Crystal & Space group & System & Method & Result & measured \\
\hline
Zn3MnS4 & P3m1, #156 & - & r²SCAN & net moment 0.00 μB/atom & - \\
Rb2TlPaF8 & I-4m2, #119 & - & r²SCAN & volume 19.4 Å³/atom & - \\
WIr2 & Cmcm, #63 & - & r²SCAN & volume 14.7 Å³/atom & - \\
CsSbO(OH)4 & P-1 & - & r²SCAN & electron density of states mass 0.50 m_e; effective density of conduction states at 300 K 8.8e+18 per cm³; distance to the next conduction band 2.13 eV; hole mass 23 m_e; hole density of states mass 16 m_e; effective density of valence states at 300 K 1.6e+21 per cm³ & - \\
AgGe2AsS6 & C2/c, #15 & - & r²SCAN & nearest neighbours (Ge–S) 2.22 Å; nearest neighbours (As–S) 2.31 Å; nearest neighbours (Ag–S) 2.44 Å & - \\
Rb3SnCl6 & P21/c, #14 & 119Sn Mössbauer parameters & r²SCAN+rVV10 & isomer shift against CaSnO3 or SnO2 (Sn) 2.72 mm/s; quadrupole splitting (Sn) -0.12 mm/s; field gradient Vzz (Sn) 1.36 ×10²¹ V/m²; field gradient's asymmetry (Sn) 0.66 & - \\
Ca6Ag3N & P21/c, #14 & - & r²SCAN & mean Bader basin volume (Ca) 16.7 Å³; mean Bader basin volume (Ag) 48.8 Å³; mean Bader basin volume (N) 22.6 Å³ & - \\
YIrGa4Al & P4/mmm & - & r²SCAN & colour CIELAB (L*) 79; colour CIELAB (a*) -3; colour CIELAB (b*) 8; colour CIELAB (C*) 8 & - \\
Ca2Sn2Bi & P4/mbm, #127 & - & r²SCAN+rVV10 & nearest neighbours (Sn–Sn) 2.84 Å; nearest neighbours (Sn–Bi) 3.20 Å; nearest neighbours (Ca–Sn) 3.24 Å & - \\
YCu3O4 & Pm-3n & - & r²SCAN+U & electrons per atom (filled shells, Y 4d) 1.2; band centre from the Fermi level (filled shells, Y 4d) -5.26 eV; electrons per atom (filled shells, Cu 3d) 9.4; band centre from the Fermi level (filled shells, Cu 3d) -4.28 eV; electrons per atom (filled shells, O 2p) 5.1; band centre from the Fermi level (filled shells, O 2p) -4.76 eV & - \\
Y4IrTeSe2 & P2/m, #10 & - & r²SCAN+rVV10 & plasma frequency 2.28 eV; rms Fermi velocity 3.35 ×10⁵ m/s; resistivity times mean free path 33.4 ×10⁻¹⁶ Ω m²; lowest plasma frequency 1.26 eV; highest plasma frequency 2.84 eV; resistivity times mean free path along best axis 21.1 ×10⁻¹⁶ Ω m² & - \\
In2AlVO6 & R3, #146 & - & r²SCAN+U & hole mass (in the ab plane) 5.1 m_e; hole mass (along c) 6.8 m_e & - \\
CsSr(N3)3 & C2/c & - & r²SCAN & elastic constant (C46) -3.9 GPa & - \\
Ca2HgAs2 & Cmc21, #36 & - & r²SCAN+rVV10 & mean Bader basin volume (Ca) 14.5 Å³; mean Bader basin volume (Hg) 26.1 Å³; mean Bader basin volume (As) 34.7 Å³ & - \\
CdCl2-type NiCl2 & R-3m & - & HSE06 & sizes of the largest moments within atomic spheres (Ni) 1.68 μB; sizes of the largest moments within atomic spheres (Cl) 0.14 μB & ordered moment = 2.11 μB (for Ni) \\
CoCrPaO6 & P-1 & - & r²SCAN+U & hole mass (at 3° from the normal to the bc plane) 1.9 m_e; hole mass (at 15° from b) 5.6 m_e; hole mass (at 11° from c) 8.3 m_e & - \\